DFT results

crystal; symmetry; system; observed; method; result
BaSrTi2O6; Amm2; -2.4% biaxial strain in the (001) plane; -; PBEsol; "lattice constant a 7.650 Å; lattice constant b 5.445 Å; lattice constant c 5.681 Å; density 5.848 g/cm³; mean distance to the nearest neighbour 2.045 Å; shortest distance from O to its first shell of neighbours 1.873 Å"
Sc4AlN5; No. 166; -; -; PBEsol; "lattice constant a 3.113 Å; lattice constant c 37.96 Å; density 4.330 g/cm³; mean distance to the nearest neighbour 2.188 Å"
α-NaAlO2; No. 166; -; a = 2.868, c = 15.88 Å (α-NaFeO2 type, high-pressure form, synthesised at 110 kbar and 900 C), density 3.61 g/cm³ (α-NaFeO2 type, high-pressure form, synthesised at 110 kbar and 900 C); PBE; "lattice constant a 2.900 Å; lattice constant c 16.08 Å; density 3.487 g/cm³; mean distance to the nearest neighbour 2.058 Å; shortest distance from Al to its first shell of neighbours 1.956 Å; longest distance from Al to its first shell of neighbours 1.956 Å"
Hf2RuNi; No. 123; -; -; PBEsol; "lattice constant a 3.166 Å; lattice constant c 6.371 Å; density 13.43 g/cm³; mean distance to the nearest neighbour 2.740 Å"
brunogeierite (GeFe2O4); -; +1.5% biaxial strain in the (111) plane; "unstrained GeFe2O4 (brunogeierite, Fd-3m): density 5.51 g/cm³ (calculated from X-ray cell); unstrained GeFe2O4 (spinel, Fd-3m): a = 8.411 Å"; PBEsol; "lattice constant a 8.377 Å; density 5.615 g/cm³; mean distance to the nearest neighbour 1.881 Å; shortest distance from O to its first shell of neighbours 1.792 Å; longest distance from O to its first shell of neighbours 1.794 Å"
NbReSi4; No. 12; +1.6% biaxial strain in the (001) plane; -; PBE; "lattice constant a 8.696 Å; lattice constant b 3.281 Å; lattice constant c 6.473 Å; density 7.630 g/cm³; mean distance to the nearest neighbour 2.645 Å; shortest distance from Nb to its first shell of neighbours 2.650 Å"
W3O8; Cmmm; -1.5% biaxial strain in the (001) plane; -; PBE; "lattice constant a 6.445 Å; lattice constant b 10.13 Å; lattice constant c 3.818 Å; density 9.049 g/cm³; mean distance to the nearest neighbour 1.907 Å; shortest distance from W to its first shell of neighbours 1.882 Å"
Y2Fe5Ni5; No. 38; +1% biaxial strain in the (001) plane; -; PBE; "lattice constant a 8.110 Å; lattice constant b 4.902 Å; lattice constant c 8.654 Å; density 7.244 g/cm³; mean distance to the nearest neighbour 2.516 Å; shortest distance from Y to its first shell of neighbours 2.804 Å"
CrNbS4; No. 65; -; -; PBEsol; "lattice constant a 8.024 Å; lattice constant b 8.150 Å; lattice constant c 3.356 Å; density 4.133 g/cm³; mean distance to the nearest neighbour 2.326 Å; shortest distance from Cr to its first shell of neighbours 2.284 Å"
CoPtNi2Si4; No. 6; -0.8% uniaxial strain along [100]; -; PBE; "lattice constant a 5.194 Å; lattice constant b 3.402 Å; lattice constant c 5.824 Å; density 7.805 g/cm³; mean distance to the nearest neighbour 2.311 Å; shortest distance from Pt to its first shell of neighbours 2.370 Å"
Sn3GeO8; No. 3; -; -; PBEsol; "lattice constant a 4.652 Å; lattice constant b 5.654 Å; lattice constant c 5.142 Å; density 6.839 g/cm³; mean distance to the nearest neighbour 1.964 Å; β of the conventional cell 91.34 °"
Cr2Ir3Cu3; P-4m2; at 15 GPa; -; PBEsol; "lattice constant a 3.624 Å; lattice constant c 7.314 Å; density 15.06 g/cm³; mean distance to the nearest neighbour 2.538 Å; mean distance from the Cr site to its 12 nearest neighbours 2.571 Å"
Rb3Mn2NiF9; No. 194; -; -; PBE+U; "lattice constant a 6.072 Å; lattice constant c 14.91 Å"
ScV3FeO8; No. 36; -; -; PBE+U; "lattice constant a 5.991 Å; lattice constant b 10.38 Å; lattice constant c 9.643 Å"
ZnSe; -; -; a = 5.664 Å (zincblende, 300 K), density 5.263 g/cm³; PBEsol; "lattice constant a 5.630 Å; density 5.373 g/cm³; mean distance to the nearest neighbour 2.438 Å; shortest distance from Zn to its first shell of neighbours 2.438 Å; longest distance from Zn to its first shell of neighbours 2.438 Å"
Pt2CuAl; P4/mmm; +3% uniaxial strain along [110]; -; LDA; "lattice constant a 3.968 Å; lattice constant c 3.402 Å; density 14.90 g/cm³; mean distance to the nearest neighbour 2.614 Å; shortest distance from Al to its first shell of neighbours 2.614 Å; longest distance from Al to its first shell of neighbours 2.848 Å"
InAl3O6; No. 8; -1% biaxial strain in the (001) plane; -; PBE; "lattice constant a 12.28 Å; lattice constant b 3.039 Å; lattice constant c 5.896 Å; density 4.516 g/cm³; mean distance to the nearest neighbour 1.830 Å; shortest distance from O to its first shell of neighbours 1.759 Å"
TiIrO4; Pmmm; +2% uniaxial strain along [010]; -; PBE; "lattice constant a 3.066 Å; lattice constant b 6.585 Å; lattice constant c 6.546 Å; density 7.642 g/cm³; mean distance to the nearest neighbour 1.990 Å; shortest distance from O to its first shell of neighbours 1.982 Å"
Ge2BiSb3Te8; No. 21; -; -; PBEsol; "lattice constant a 8.563 Å; lattice constant b 11.98 Å; lattice constant c 8.524 Å; density 6.607 g/cm³; mean distance to the nearest neighbour 2.966 Å"
Sm2Co3Ge5; No. 15; -; a = 11.202, b = 11.886, c = 5.78 Å (single crystal, 295 K, single-crystal X-ray diffraction, on the paper's own axes); PBE; "lattice constant a 11.27 Å; lattice constant b 11.82 Å; lattice constant c 5.836 Å; β of the conventional cell 120.1 °"
LaHF; No. 216; at 12 GPa; -; PBE; "lattice constant a 5.563 Å; density 6.132 g/cm³; mean distance to the nearest neighbour 2.409 Å"
NaLaRu2O6; I-42m; -1.6% biaxial strain in the (001) plane; -; PBE; "lattice constant a 5.385 Å; lattice constant c 8.076 Å; density 6.524 g/cm³; mean distance to the nearest neighbour 2.076 Å; shortest distance from O to its first shell of neighbours 1.966 Å; longest distance from O to its first shell of neighbours 2.019 Å"
Mn3GaN; No. 221; no spin; Mn3GaN (cubic antiperovskite, Pm-3m): a = 3.922 Å (powder, 198 K, high-energy X-ray PDF refinement); PBEsol; "lattice constant a 3.710 Å; density 8.082 g/cm³; mean distance to the nearest neighbour 2.009 Å"
PbPdO2; Imma; +1.5% uniaxial strain along [001]; PbPdO2 (Imma): a = 5.463, b = 9.46, c = 4.66 Å (diffraction, on the paper's own axes); PBE; "lattice constant a 5.510 Å; lattice constant b 9.523 Å; lattice constant c 4.847 Å; density 9.025 g/cm³; mean distance to the nearest neighbour 2.141 Å; shortest distance from O to its first shell of neighbours 2.061 Å"